Calculated properties

PET-OMat-S (machine-learned potential) run on LaSc (P4/mmm), -2% biaxial strain in the (001) plane finished: atomic volume = 30.0 Å³/atom
GGA-PBEsol run on ordered Ba2AsCl0.2Br0.8 (R-3m) finished: atomic volume = 36.9 Å³/atom
LDA run on O3-NaCoO2 (R-3m) finished: atomic volume = 9.0 Å³/atom
GGA-PBE run on Ti2TaNbCo8 (R3m), at 5 GPa finished: atomic volume = 12.1 Å³/atom
MACE-MPA-0 (machine-learned potential) run on AgAuY2O4 (P-6m2) finished: atomic volume = 17.2 Å³/atom
WC run on BaTiO3 (Amm2) finished: atomic volume = 12.8 Å³/atom [measured: volume 12.85 Å³/atom (diffraction)]
r²SCAN run on indium arsenide (InAs) finished: atomic volume = 28.4 Å³/atom [measured: volume 27.79 Å³/atom (diffraction)]
GGA-PBE run on Fe3P2O10 (C2/m) finished: atomic volume = 11.6 Å³/atom
MACE-MPA-0 (machine-learned potential) run on Fe4Ta2O9 (P-3c1), -0.75% biaxial strain in the (0001) plane finished: atomic volume = 11.7 Å³/atom
PET-OMAD-S (machine-learned potential) run on Al4Hf3C6 (R-3m), -1.5% biaxial strain in the (0001) plane finished: atomic volume = 11.5 Å³/atom
GGA-PBE run on ScAlN2 (P3m1), at 9 GPa finished: atomic volume = 11.9 Å³/atom
PW91 run on TaCo2Al (P4/mmm) finished: atomic volume = 13.2 Å³/atom
GGA-PBEsol run on ordered GeS0.5Se1.5 (C2), -2.4% biaxial strain in the (001) plane finished: atomic volume = 25.4 Å³/atom
GFN1-xTB (tight binding) run on Ga5P3As2 (R3m) finished: atomic volume = 23.1 Å³/atom
PET-OMat-S (machine-learned potential) run on lacunar spinel V4GaS8 (F-43m) finished: atomic volume = 17.7 Å³/atom [measured: volume 17.34 Å³/atom (diffraction)]
GGA-PBE run on LiTi3O4 (Cmmm), at 20 GPa finished: atomic volume = 8.5 Å³/atom
GGA-PBEsol run on lithium tantalate (LiTaO3) (Cmcm) finished: atomic volume = 14.2 Å³/atom [measured: LiTaO3 (R3c): volume 10.56 Å³/atom (diffraction)]
MACE-MPA-0 (machine-learned potential) run on MnNbPSb (P3m1), at 2 GPa finished: atomic volume = 16.7 Å³/atom
LDA run on cadmium telluride (CdTe) finished: atomic volume = 32.9 Å³/atom [measured: volume 34.01 Å³/atom (diffraction)]
MACE-MPA-0 (machine-learned potential) run on chromium tantalate (CrTaO4) (Cmmm) finished: atomic volume = 11.3 Å³/atom
RPBE run on VNbC2 (P4/mmm) finished: atomic volume = 10.4 Å³/atom
GGA-PBEsol run on ordered Sn0.5Ge0.5S0.25Se0.75 (R-3m), +1.6% biaxial strain in the (0001) plane finished: atomic volume = 23.5 Å³/atom
SevenNet-l3i5 (machine-learned potential) run on Ga4P2AsSb (Pmm2) finished: atomic volume = 23.5 Å³/atom
PET-OMat-S (machine-learned potential) run on CoNiSi4 (C2/m), -1.2% uniaxial strain along [100] finished: atomic volume = 12.9 Å³/atom
GGA-PBEsol run on CrAlB3 (Cm) finished: atomic volume = 8.9 Å³/atom
r²SCAN run on BaIrAgIn2 (I4mm), +0.5% uniaxial strain along [110] finished: atomic volume = 25.4 Å³/atom
MACE-MPA-0 (machine-learned potential) run on Sr2Hf2SiCl5 (Immm), -0.5% biaxial strain in the (010) plane finished: atomic volume = 24.3 Å³/atom
LDA run on ordered Mg0.5Cd0.5Te (I-42d) finished: atomic volume = 33.0 Å³/atom
rigid-ion Morse (force field) run on titanium orthosilicate (TiSiO4) (F-43m), +1.5% biaxial strain in the (001) plane finished: atomic volume = 20.2 Å³/atom
PET-MAD-S 1.6 (machine-learned potential) run on ordered Sn0.5Si0.5O2 (Pc), +2% uniaxial strain along [010] finished: atomic volume = 17.6 Å³/atom
PET-MAD-S 1.6 (machine-learned potential) run on ZnCdTe2 (P-4m2) finished: atomic volume = 31.7 Å³/atom
rev-vdW-DF2 run on ordered Hg0.5Zn0.5Se (P-3m1) finished: atomic volume = 26.2 Å³/atom